At the r2SCAN level, cubic Ba2SrScO6 [Fm-3m] shows a mass density of 4.925 g/cm³, a ⟨d_NN⟩ of 2.293 angstrom, a unit-cell parameter a of 8.788 angstrom and a mean distance between the scandium site and the 6 closest atoms of 2.052 angstrom.
At the PBEsol level, VW3O8 [Imm2] (remark: doubtful: the cells may differ in a second way, such as a distortion that only some of them made, so their differences needn't come from the stated change) shows an E − E(Immm ordering) of -11.38 meV per atom.
At the evGW0@r²SCAN level, triclinic C8H26Al2N4 [P-1] (at 1.5 GPa) shows a calculated band gap E_g of 6.4 eV.
According to rev-vdW-DF2, monoclinic TiTa2W8 [C2/m] has an average DOS within approximately ±0.4 eV of the Fermi level of 0.546 states/eV per atom.
At the r²SCAN+rVV10 level, tetragonal WRu3CoSi5 [P4mm] (-1.2% biaxial strain in the (001) plane) shows an average volume per atom of 12 Å^3/atom.
At the r²SCAN+D3(BJ) level, monoclinic C2P4O4Se3 [C2/c] shows a mass density of 2.963 g/cm³, a ⟨d_NN⟩ of 1.716 angstrom, a unit-cell parameter a of 14.58 angstrom, a b-axis length of 9.629 angstrom, a c of 8.604 angstrom and a cell angle beta (conventional cell) of 123.6 deg.
At the HSE06 level, monoclinic Na2AlNiO4 [P2/m] (remark: not the ground state) shows a calculated band gap E_g of 1.4 eV.
According to SCAN, rhombohedral BaScIn2O6 [R-3] has a calculated band gap E_g of 0.0 eV.
Experiment gives WSSe (alloy, P63/mmc) an optical gap of 1.77 eV (1 layer, micro-photoluminescence peak). At the HSE06@PBE level, monoclinic WSSe [Pm] (+0.75% uniaxial strain along [001]) shows a calculated minimum direct band gap of 1.705 eV.
According to LDA, triclinic Ag2CdZn3Ga2S8 [P1] (at 8 GPa) has a CBM effective mass of 0.16 m0.
At the LDA level, monoclinic C4H6 [C2/m] (-1.5% biaxial strain in the (001) plane) (remark: doubtful) shows a harmonic average of the effective mass of holes over crystal directions of 1.097 m0.
At the r2SCAN level, SnSbSe2 [P21/m] (-1.5% biaxial strain in the (001) plane) (remark: doubtful) shows a maximum first-shell Sn–neighbour separation r_max of 3.302 angstrom.